Calculated properties

We ran HSE03 on P1 Sc4 Se3 (Pm-3m) and found that its frequency of the lowest Γ-point optical mode (negative values denote imaginary frequencies) is 78.83 cm^-1. We ran HSE06 hybrid DFT on Ni1 Pt1 Si1 (P4_2/mmc) and found that its frequency of the lowest Γ-point optical mode (negative values denote imaginary frequencies) is 106.7 cm^-1. When Cs1 H2 Na1 Pd1 (I4mm) (biaxially strained by +1.5% in the (001) plane) is calculated with r2SCAN meta-GGA, the frequency of the lowest Γ-point optical mode (negative values denote imaginary frequencies) is -33.46 cm^-1. When Al4 As3 In2 P3 (P3m1) ((0001) biaxial strain, ε∥ = +2%, ε⊥ = 0) is calculated with HSE06 hybrid DFT, the frequency of the lowest Γ-point optical mode (negative values denote imaginary frequencies) is 40.26 cm^-1. We ran DFT (PBEsol) on Ge3 Ni1 Pd2 Ti3 (Amm2) (+4.5% strain applied along the [100] axis) and found that its frequency of the lowest Γ-point optical mode (negative values denote imaginary frequencies) is 84.06 cm^-1. We ran r2SCAN meta-GGA on cobalt triantimonide skutterudite (pressurized to 0.5 GPa) and found that its frequency of the lowest Γ-point optical mode (negative values denote imaginary frequencies) is 82.20 cm^-1, its average κL at 300 K is 12.79 W/(m·K) and its mean κ_lat of the monoisotopic crystal at T = 300 K is 12.94 W/(m·K). Experimentally, CoSb3 (skutterudite, Im-3) at ambient pressure has a thermal conductivity of 10 W/(m K) (approximate). When defect chalcopyrite CdAl2Se4 (I-4) is calculated with r2SCAN meta-GGA, the frequency of the lowest Γ-point optical mode (negative values denote imaginary frequencies) is 66.77 cm^-1, the average electronic part of the relative permittivity is 5.529, the static refractive index n(0) averaged over directions is 2.351 and the optical anisotropy Δn (ne − no) is -0.022. We ran r2SCAN meta-GGA on Cd1 Mg1 S3 Zn1 (Cm) and found that its frequency of the lowest Γ-point optical mode (negative values denote imaginary frequencies) is 66.21 cm^-1, its average electronic part of the relative permittivity is 4.814 and its static refractive index n(0) averaged over directions is 2.194. We ran MACE-MPA-0 (machine-learned potential) on Cd6 Se1 Te5 (Cm) (biaxially strained by +0.75% in the (010) plane) and found that its frequency of the lowest Γ-point optical mode (negative values denote imaginary frequencies) is 25.58 cm^-1. When CaLu2AlO (P4/mmm) is calculated with HSE12s, the frequency of the lowest Γ-point optical mode (negative values denote imaginary frequencies) is 97.18 cm^-1. We ran r2SCAN meta-GGA on AlPd2Cu (Fm-3m) and found that its frequency of the lowest Γ-point optical mode (negative values denote imaginary frequencies) is 149.5 cm^-1. We ran HSE06 hybrid DFT on Ba1 Ca4 Cd1 (P4/mmm) (biaxially strained by -1.5% in the (001) plane) and found that its frequency of the lowest Γ-point optical mode (negative values denote imaginary frequencies) is 38.12 cm^-1. We ran PET-OMat-S (machine-learned potential) on corundum-type divanadium trioxide (biaxially strained by -3.6% in the (10-10) plane) and found that its frequency of the lowest Γ-point optical mode (negative values denote imaginary frequencies) is 214.9 cm^-1. We ran PBEsol+U on LaLuCu2O2Te2 (P4mm) and found that its frequency of the lowest Γ-point optical mode (negative values denote imaginary frequencies) is 49.60 cm^-1, its average electronic part of the relative permittivity is 8.746 and its static refractive index n(0) averaged over directions is 2.957. When B1 O3 Sr1 (P1) (using the BaBO3 cell parameters) is calculated with r2SCAN meta-GGA, the frequency of the lowest Γ-point optical mode (negative values denote imaginary frequencies) is 68.18 cm^-1, the average electronic part of the relative permittivity is 2.533 and the static refractive index n(0) averaged over directions is 1.591. We ran PET-OMat-S (machine-learned potential) on ordered Sc0.5In0.5N (Pmm2) and found that its frequency of the lowest Γ-point optical mode (negative values denote imaginary frequencies) is 89.74 cm^-1, its average κL at 300 K is 7.431 W/(m·K) and its mean κ_lat of the monoisotopic crystal at T = 300 K is 7.435 W/(m·K). When Al5 Nb1 Rh4 (P4/mmm) is calculated with MACE-MPA-0 (machine-learned potential), the frequency of the lowest Γ-point optical mode (negative values denote imaginary frequencies) is 73.73 cm^-1. When Ag2HfCl2Br4 (C2/m) is calculated with SevenNet-l3i5 (machine-learned potential), the frequency of the lowest Γ-point optical mode (negative values denote imaginary frequencies) is 20.40 cm^-1. We ran HSE06+D3 on GaBr2I (P-1) and found that its frequency of the lowest Γ-point optical mode (negative values denote imaginary frequencies) is 18.88 cm^-1. We ran DFT (PBEsol) on zircon-type hafnium(IV) silicate (+1.5% [110]/[001] shear strain) and found that its frequency of the lowest Γ-point optical mode (negative values denote imaginary frequencies) is 134.8 cm^-1, its average κL at 300 K is 18.97 W/(m·K), its lattice contribution to the thermal conductivity normal to the c axis at 300 K is 18.42 W/(m·K), its lattice thermal conductivity in the c direction at 300 K is 20.07 W/(m·K) and its mean κ_lat of the monoisotopic crystal at T = 300 K is 19.08 W/(m·K). Experimentally, unstrained HfSiO4 (I41/amd) has a thermal conductivity of 13.3 W/(m K) (polycrystal, 97.6% dense, 303 K, laser flash and hot disk) and a thermal conductivity of 11 W/(m K) (polycrystal, 295 K). We ran SevenNet-0+D3(BJ) (machine-learned potential) on Cd3 Hg1 Te6 Zn2 (P3m1) and found that its frequency of the lowest Γ-point optical mode (negative values denote imaginary frequencies) is 14.31 cm^-1. We ran r2SCAN meta-GGA on Mg2 Pb1 Se4 Sn1 (P2/m) and found that its frequency of the lowest Γ-point optical mode (negative values denote imaginary frequencies) is 41.62 cm^-1. When BaPbW2O8 (I-4m2) is calculated with N12, the frequency of the lowest Γ-point optical mode (negative values denote imaginary frequencies) is 23.86 cm^-1, the average electronic part of the relative permittivity is 3.396, the static refractive index n(0) averaged over directions is 1.843 and the optical anisotropy Δn (ne − no) is 0.149. When B20 ruthenium monosilicide (uniaxially strained by +1% along [110], zero transverse strain) is calculated with HSE06 hybrid DFT, the frequency of the lowest Γ-point optical mode (negative values denote imaginary frequencies) is 176.1 cm^-1. When C2 In1 Sn1 Y6 (Fm-3m) is calculated with DFT (PBEsol), the frequency of the lowest Γ-point optical mode (negative values denote imaginary frequencies) is 61.67 cm^-1. We ran DFT (PBEsol) on Al3 Cr1 (I4/mmm) (remark: not the ground state) and found that its frequency of the lowest Γ-point optical mode (negative values denote imaginary frequencies) is 220.8 cm^-1. When cubic perovskite potassium metatantalate (biaxially strained by -1.5% in the (110) plane) is calculated with r2SCAN meta-GGA, the frequency of the lowest Γ-point optical mode (negative values denote imaginary frequencies) is 34.95 cm^-1. When Cu1 Hf1 Sc1 Zn1 (P4mm) is calculated with PET-OMAD-S (machine-learned potential), the frequency of the lowest Γ-point optical mode (negative values denote imaginary frequencies) is 113.8 cm^-1. We ran HSE06 hybrid DFT on C2 In1 O6 Rb1 (R-3) and found that its frequency of the lowest Γ-point optical mode (negative values denote imaginary frequencies) is 73.88 cm^-1. We ran DFT-LDA on In1 Pd3 (Pm-3m) (+2% strain applied along the [001] axis) and found that its frequency of the lowest Γ-point optical mode (negative values denote imaginary frequencies) is 122.7 cm^-1. We ran DFT (PBEsol) on Ag1 Mg3 Zn2 (P4/mmm) and found that its frequency of the lowest Γ-point optical mode (negative values denote imaginary frequencies) is 85.78 cm^-1. We ran r2SCAN meta-GGA on Cu2 La1 Pt2 (P4/mmm) and found that its frequency of the lowest Γ-point optical mode (negative values denote imaginary frequencies) is 43.72 cm^-1.